First-principles data

r2SCAN predicts that EuAgSF (space group P4/nmm, No. 129) (remark: without LO-TO splitting) has a maximum zone-center phonon frequency (no LO-TO splitting) of 298 cm⁻¹. HSE06 gives LaTiPt$_2$Ge$_2$ (space group P-3m1, No. 164) (remark: without LO-TO splitting) a maximum zone-center phonon frequency (no LO-TO splitting) of 232 cm⁻¹. r2SCAN predicts that Cu$_2$ZnSnS$_2$Te$_2$ (space group Fmm2, No. 42) (external pressure of 8 GPa) (remark: without LO-TO splitting) has a maximum zone-center phonon frequency (no LO-TO splitting) of 340 cm⁻¹. SevenNet-0 (machine-learned potential) predicts that Mn$_2$HfGeN$_4$ (space group Cm, No. 8) (remark: not the ground state; without LO-TO splitting) has a maximum zone-center phonon frequency (no LO-TO splitting) of 699 cm⁻¹. r2SCAN+D3(BJ) gives SrAl$_2$O$_4$ (space group Pnma, No. 62) (keeping the CaAl$_2$O$_4$ lattice) (remark: without LO-TO splitting) a maximum zone-center phonon frequency (no LO-TO splitting) of 831 cm⁻¹. HSE06 predicts that CaCu$_2$In (space group P4/mmm, No. 123) (remark: without LO-TO splitting) has a maximum zone-center phonon frequency (no LO-TO splitting) of 217 cm⁻¹. PET-OMAD-S (machine-learned potential) gives ordered AlP$_{0.5}$As$_{0.5}$ (space group P2$_1$/m, No. 11) (remark: without LO-TO splitting) a maximum zone-center phonon frequency (no LO-TO splitting) of 409 cm⁻¹. HSE06 gives ZrAuCd4 (space group P6/mmm) (remark: without LO-TO splitting) a maximum zone-center phonon frequency (no LO-TO splitting) of 166 cm⁻¹. PBEsol gives LiNbIrIn (space group F-43m, No. 216) (remark: without LO-TO splitting) a maximum zone-center phonon frequency (no LO-TO splitting) of 407 cm⁻¹. PBEsol predicts that ordered GaP$_{0.75}$Sb$_{0.25}$ (space group I-42m, No. 121) (remark: without LO-TO splitting) has a maximum zone-center phonon frequency (no LO-TO splitting) of 364 cm⁻¹. Stillinger-Weber (force field) predicts that Hg$_3$Zn$_3$S$_4$Se$_2$ (space group P3m1, No. 156) (remark: without LO-TO splitting) has a maximum zone-center phonon frequency (no LO-TO splitting) of 446 cm⁻¹. LDA predicts that Na$_2$AgAuSe$_2$ (space group P-6m2, No. 187) (remark: without LO-TO splitting) has a maximum zone-center phonon frequency (no LO-TO splitting) of 200 cm⁻¹. rVV10 predicts that SnCl$_3$Br (space group Pmn2$_1$, No. 31) (external pressure of 4.5 GPa) (remark: without LO-TO splitting) has a maximum zone-center phonon frequency (no LO-TO splitting) of 375 cm⁻¹. PET-OMat-S (machine-learned potential) gives Mo$_3$Pt$_2$Cu$_3$ (space group P-4m2, No. 115) (remark: without LO-TO splitting) a maximum zone-center phonon frequency (no LO-TO splitting) of 212 cm⁻¹. PBEsol gives Mg$_2$BeZnS$_4$ (space group R3m, No. 160) (remark: without LO-TO splitting) a maximum zone-center phonon frequency (no LO-TO splitting) of 619 cm⁻¹. PET-OMAD-S (machine-learned potential) gives BeCdSe2 (space group Pmc21) (remark: without LO-TO splitting) a maximum zone-center phonon frequency (no LO-TO splitting) of 517 cm⁻¹. PBEsol predicts that Ba$_4$Y$_3$LuO$_{10}$ (space group Cm, No. 8) (under biaxial strain of -1% in the (010) plane) (remark: without LO-TO splitting) has a maximum zone-center phonon frequency (no LO-TO splitting) of 666 cm⁻¹. PET-MAD-S 1.6 (machine-learned potential) gives ordered Mg$_{0.6}$Hg$_{0.4}$Te (space group R3m, No. 160) (external pressure of 4 GPa) (remark: without LO-TO splitting) a maximum zone-center phonon frequency (no LO-TO splitting) of 311 cm⁻¹. r2SCAN predicts that Cu$_2$HgSnSe$_3$Te (space group Cm, No. 8) ((010)-plane biaxial strain: -1.5%, cell clamped out of plane) (remark: without LO-TO splitting) has a maximum zone-center phonon frequency (no LO-TO splitting) of 231 cm⁻¹. PBEsol+D3 gives SrMg$_2$Bi$_2$ (space group I4/mmm, No. 139) (under biaxial strain of -1% in the (001) plane) (remark: without LO-TO splitting) a maximum zone-center phonon frequency (no LO-TO splitting) of 269 cm⁻¹. r2SCAN predicts that Ca$_4$PbTe$_5$ (space group I4/mmm, No. 139) (remark: without LO-TO splitting) has a maximum zone-center phonon frequency (no LO-TO splitting) of 187 cm⁻¹. MACE-MPA-0 (machine-learned potential) predicts that Co3GeAl2 (space group P4/mmm) (remark: without LO-TO splitting) has a maximum zone-center phonon frequency (no LO-TO splitting) of 363 cm⁻¹. MACE-MPA-0 (machine-learned potential) predicts that Ge$_3$Si$_6$C (space group Cm, No. 8) (-3% uniaxial deformation along [001]) (remark: without LO-TO splitting) has a maximum zone-center phonon frequency (no LO-TO splitting) of 499 cm⁻¹. PET-OMat-S (machine-learned potential) gives PtNi$_3$ (space group R-3m, No. 166) (remark: without LO-TO splitting) a maximum zone-center phonon frequency (no LO-TO splitting) of 280 cm⁻¹. rev-vdW-DF2 gives MgS (space group F-43m) (remark: without LO-TO splitting) a maximum zone-center phonon frequency (no LO-TO splitting) of 333 cm⁻¹. As measured, MgS (Fm-3m) has a highest zone-centre phonon of 240 cm⁻¹ (infrared spectroscopy). HISS+SOC gives CsMgAgS$_2$ (space group Cmme, No. 67) (under biaxial strain of -1.5% in the (010) plane) (remark: without LO-TO splitting) a maximum zone-center phonon frequency (no LO-TO splitting) of 399 cm⁻¹. SevenNet-0 (machine-learned potential) predicts that BaSrSnO$_4$ (space group Cmcm, No. 63) (remark: without LO-TO splitting) has a maximum zone-center phonon frequency (no LO-TO splitting) of 704 cm⁻¹. vdW-DF2 gives SnSe$_2$ (space group I-42d, No. 122) (-3% uniaxial deformation along [110]) (remark: doubtful: it relaxed to a cell whose proportions differ from the given one's by over 8%; without LO-TO splitting) a maximum zone-center phonon frequency (no LO-TO splitting) of 206 cm⁻¹. PBEsol gives MgAl2Te4 (space group P4/nbm) (remark: without LO-TO splitting) a maximum zone-center phonon frequency (no LO-TO splitting) of 361 cm⁻¹. PBEsol predicts that WV$_2$C$_2$ (space group R-3m, No. 166) (remark: without LO-TO splitting) has a maximum zone-center phonon frequency (no LO-TO splitting) of 650 cm⁻¹. PET-MAD-S 1.6 (machine-learned potential) gives Ra$_2$ZnSO$_6$ (space group Fm-3m, No. 225) (remark: without LO-TO splitting) a maximum zone-center phonon frequency (no LO-TO splitting) of 587 cm⁻¹. EAM (force field) gives W$_4$CuAl$_3$ (space group P3m1, No. 156) (remark: without LO-TO splitting) a maximum zone-center phonon frequency (no LO-TO splitting) of 261 cm⁻¹.